Calculated properties

GGA-PBE predicts that monoclinic LaTaO4 has a lattice parameter a of 7.764 angstrom, a length of lattice vector b of 5.590 angstrom and a c lattice constant of 7.862 angstrom. As measured, it has a = 7.701, b = 5.561 Å (monoclinic P21/c, ceramic, powder XRD, on the paper's own axes).

GGA-PBEsol gives In3AlAs3Sb (R3m) a lattice parameter a of 4.307 angstrom and a c lattice constant of 42.45 angstrom.